Simulation summary

Calculations on lisitsynite (KBSi2O6) with HSE03 yield a theoretical band gap of 7.08 eV. With PBE, we obtain for CuGa2Al3O8 [P1] a theoretical band gap of 0.36 eV. In the lab, unstrained Ca2Cu6P5 (I4/mmm) shows a band gap of 0 eV (a metal, no gap). With AM05, we obtain for Ca2Cu6P5 [I4/mmm] (-2% biaxial strain in the (001) plane) a theoretical band gap of 0.00 eV. With r²SCAN, we obtain for KNbS3 [R3m] a theoretical band gap of 0.69 eV.